Simulation summary

AlSb (F-43m, No. 216) / LDA (remark: without LO-TO splitting) / highest optical phonon frequency at Γ: 316 cm-1; vs lab value: highest zone-centre phonon 319 cm⁻¹ (infrared reststrahlen reflectivity)
LiSbS2 (P3m1, No. 156) / MACE-MPA-0 (machine-learned potential) (remark: without LO-TO splitting) / highest optical phonon frequency at Γ: 326 cm-1